DFT results

Cu3 In1 O2 (space group Ibam, #72), neutral Cu antisite on the In site (Cu_{In}), 36-site supercell, all Δμ = 0 relative to the elemental phases
functional: PET-MAD-S 1.6 (machine-learned potential)
formation energy: 0.57 eV

Nb3 S1 (space group C2, #5)
functional: GGA-PBEsol
density of states within about 0.4 eV of the Fermi level: 0.630 states/eV per atom

Al1 Ga1 Mg1 O4 (space group Imma, #74)
functional: HSE
theoretical band gap: 5.73 eV

Al3N2As (space group P63mc), Zn substituting for Al (next to 4 N), 1 in 24
functional: GGA-PBEsol
substitution energy: 0.67 eV

monoclinic LaVO4, vanadium-site In (In_{V}), x_In = 12.5%
functional: r²SCAN+D3(BJ)-ATM
theoretical gap between filled and empty levels: 1.043 eV

In2GeSiO7 (space group Cm)
functional: DD-RSH-CAM
theoretical widest gap near the Fermi level: 6.043 eV
theoretical gap between filled and empty levels: 6.043 eV

C1 Zr3, slab model of the (11-20) surface, ~8 Å thick
functional: HSE
theoretical band gap: 0.00 eV

Lu1 O2 (space group C2/m, #12), (010) face, slab thickness = 3.6 Å
functional: r²SCAN+SOC
electron affinity: 1.96 eV

RhTeBr (space group C2/m)
functional: HSE06+D3
theoretical band gap: 1.55 eV

Al1 N1 Nb1 Ti1 (space group P-6m2, #187), neutral Nb antisite on the Al site (Nb_{Al}) (next to 6 Al and 6 Nb), 32 atoms/cell
functional: r²SCAN
remark: doubtful: the cell, or its vacuum, may be too small for this result
mean outward shift of the defect site's first shell of neighbours: 0.023 Å

Mn2 Ni1 Pd1 Sb2 (space group R3m, #160), Mn-site vanadium (4-fold site), 12.5% V doping, in-plane biaxial strain of +2%, (0001) orientation (pseudocubic {111})
functional: GGA-PBEsol
density of states within about 0.4 eV of the Fermi level: 0.354 states/eV per atom
spin polarisation near the Fermi level: 63.60 %
net spin moment of the cell: 30.03 μB
largest spin moment on one atom: 3.807 μB

Cd2 S3 Se3 Zn4 (space group P3m1, #156), neutral interstitial S (S_{i}), 48-site supercell, all Δμ = 0 relative to the elemental phases
functional: r²SCAN
formation energy: 1.62 eV

O8 Si1 Ti3 (space group Cm, #8), Ti-site vanadium (5-fold site), sublattice concentration 1/9
functional: GGA-PBEsol
remark: doubtful: the result may have an error that comes from the set-up or the analysis
largest spin moment on one atom: 0.657 μB

Ca2 Cu1 O3 (space group Immm, #71), Ca-site Sn (Sn_{Ca}), sublattice concentration 1/10
functional: r²SCAN+SOC
remark: doubtful: it includes the strain energy of another functional's geometry
substitution energy: 5.11 eV

Li3CuCl4 (space group R3m), neutral Li vacancy (site 3 of 3), 32-atom cell
functional: r²SCAN
theoretical widest gap near the Fermi level: 2.830 eV
theoretical gap between filled and empty levels: 0.000 eV

Ba1 Ga2 Pt2 (space group P4/nmm, #129), neutral vacant Ba site (Va_{Ba}), 30 atoms/cell
functional: r²SCAN
density of states within about 0.4 eV of the Fermi level: 0.490 states/eV per atom

Mg4As3 (space group I-43d), Ag substituting for Mg, 1 in 16
functional: GGA-PBEsol
substitution energy: 0.69 eV

Co3 Cr1 Mg2 S8 (space group R-3m, #166), Co-site Sn (Sn_{Co}), sublattice concentration 1/6
functional: DFT-LDA
remark: not the ground state; doubtful: it includes the strain energy of another functional's geometry
substitution energy: 0.38 eV

Mg3Hf2TiN6 (space group C2/m), (100) surface, 13.2 Å film
functional: r²SCAN
surface energy: 1.22 J/m2

Cr1 Rh2 Sb1 (space group I4/mmm, #139), Cr-site Cu (Cu_{Cr}), sublattice concentration 1/8
functional: MACE-MPA-0 (machine-learned potential)
substitution energy: -0.26 eV

Zr2S3 (space group C2/m)
functional: r²SCAN
shortest distance between two atoms: 2.531 Å

ScSe (space group P63/mmc)
functional: r²SCAN
density of states within about 0.4 eV of the Fermi level: 0.495 states/eV per atom

Ca1 Ge2 Mg1 Rh2 (space group C2/m, #12), neutral vacant Mg site (Va_{Mg}), 24 atoms/cell
functional: r²SCAN-L
density of states within about 0.4 eV of the Fermi level: 0.475 states/eV per atom

CaF2 (space group Pnma), neutral F vacancy (4-fold site), 24-atom cell
functional: DFT-LDA
theoretical widest gap near the Fermi level: 5.485 eV
theoretical gap between filled and empty levels: 0.343 eV
lab value: undoped CaF2 (Fm-3m): band gap 11.8 eV